Calculated properties

Q: What does r2SCAN give for titanium platinum germanide (TiPtGe) (space group P2_1/m)?
A: The average distance from the Ti site to its 12 nearest neighbors is 2.773 Å.

Task: estimate the r2SCAN result for zirconium nitride (Zr4N5) (space group I4/m) (-0.8% isotropic strain within the (001) plane).
Answer: DOS near EF (about ±0.2 eV) 0.185 states/eV per atom, strain energy Es 1.918 meV/atom and direction-averaged in-plane stress σip (positive for tension) -2.706 GPa

Q: What does vdW-DF3-opt1 give for zinc copper sulfide (ZnCu3S4) (space group P-43m)?
A: The volume is 17.5 Å³ per atom.

Task: estimate the optB88-vdW result for copper molybdenum oxide (CuMoO4) (space group Cmcm) (uniaxial [100] strain of +2.4%).
Answer: net magnetic moment μ 0.17 μB/atom

Task: estimate the r2SCAN result for Y2TiMoCSi2 (space group Cm) (Cm order with 100% unlike pairs).
Answer: volume 17.9 Å³ per atom

Q: What does r2SCAN give for CaIr2Ga2 (space group P4/mbm)?
A: The formation enthalpy is -0.60 eV atom⁻¹.

Task: estimate the PBEsol result for rubidium vanadium bromide (RbVBr3) (space group P6_3/mmc) (+1.5% [1-100] uniaxial strain, lateral dimensions fixed).
Answer: net magnetic moment μ 0.60 μB/atom

Task: estimate the MACE-MPA-0 (machine-learned potential) result for MnAl6Pb2 (space group P-62m) (remark: doubtful: it relaxed to a cell whose proportions differ from the given one's by over 8%).
Answer: lowest ω_opt(Γ) (< 0 if imaginary) 42.21 cm⁻¹

Task: estimate the PBEsol result for the Fe-Co-Pd compound Fe3Co4Pd3 (space group P3m1).
Answer: formation enthalpy 0.14 eV atom⁻¹

Task: estimate the LDA result for As2 C6 Cl2 S4 (space group P2_1/c).
Answer: DOS near EF (about ±0.4 eV) 0.095 states/eV per atom

Q: What does r2SCAN give for Al4 In1 P1 Sb4 (space group I-4)?
A: The formation enthalpy is -0.32 eV atom⁻¹.

Task: estimate the MACE-MPA-0 (machine-learned potential) result for barium yttrium rhenium phosphide (BaYRe4P4) (space group P4/mmm) (3 GPa).
Answer: volume 18.4 Å³ per atom

Q: What does HSE06 give for the Ta-Ru-Cu-Pt compound TaRuCu3Pt (space group Cm) (ordered, space group Cm, 33% unlike pairs) (remark: doubtful: it includes the strain energy of another functional's geometry)?
A: The configurational energy (R3m ordering taken as zero) is 4.260 meV/atom.

Q: What does LDA give for In1 Sb1 Se1 Te2 (space group R3m) (6 GPa)?
A: The volume is 25.4 Å³ per atom.

Q: What does r2SCAN+SOC give for the Mg-Sc-Ir compound MgScIr4 (space group F-43m) (uniaxial [111] strain of +0.5%)?
A: The calculated band gap is 0.00 eV.

Q: What does r2SCAN give for C1 N2 Ti3 Zr3 (space group P31m)?
A: The DOS near EF (about ±0.2 eV) is 0.642 states/eV per atom, the spin polarisation of the electronic states near the Fermi level is 14.90 % and the largest local magnetic moment (spin contribution) is 0.198 Bohr magnetons.

Q: What does r2SCAN give for the La-Mn compound LaMn12 (space group I4/mmm) (remark: doubtful)?
A: The volume is 16.3 Å³ per atom.

Task: estimate the MACE-MPA-0 (machine-learned potential) result for calcium scandium palladium germanide (Ca2ScPd4Ge3) (space group P-4m2).
Answer: formation enthalpy -0.78 eV atom⁻¹

Q: What does PET-OMat-S (machine-learned potential) give for cadmium titanium nitride (CdTiN2) (space group Pna2_1) (remark: without LO-TO splitting)?
A: The highest phonon wavenumber at q = 0 (without LO–TO splitting) is 761 cm⁻¹.

Task: estimate the PET-OMat-S (machine-learned potential) result for the Os-Pt-Ni compound OsPt6Ni (space group P4/mmm).
Answer: volume 14.9 Å³ per atom

Task: estimate the PBEsol result for iron antimonide (Fe2Sb3) (space group R-3c) (-1.5% isotropic strain within the (0001) plane).
Answer: εzz (z normal to the (0001) plane) 1.705 %

Q: What does BLYP give for γ-MnS (2 GPa) (remark: not the ground state)?
A: The volume is 22.9 Å³ per atom.
Measurements on MnS (F-43m) at ambient pressure find a volume of 21.95 Å³/atom (diffraction).

Q: What does SCAN+rVV10 give for vanadium zirconium platinum sulfide (VZr2Pt2S10) (space group P-3m1)?
A: The DOS near EF (about ±0.4 eV) is 0.209 states/eV per atom, the spin polarisation of the electronic states near the Fermi level is 65.80 % and the largest local magnetic moment (spin contribution) is 1.347 Bohr magnetons.

Task: estimate the PET-OMat-S (machine-learned potential) result for the Nb-Pt-Rh compound Nb4Pt3Rh (space group Pmmm).
Answer: Voigt–Reuss–Hill shear modulus 105.4 GPa, VRH Young's modulus 272.3 GPa, νH 0.292, longitudinal wave speed cL in a polycrystal 5.165 km s⁻¹, vt (polycrystal) 2.800 km s⁻¹ and elastic Debye temperature θD 366.4 K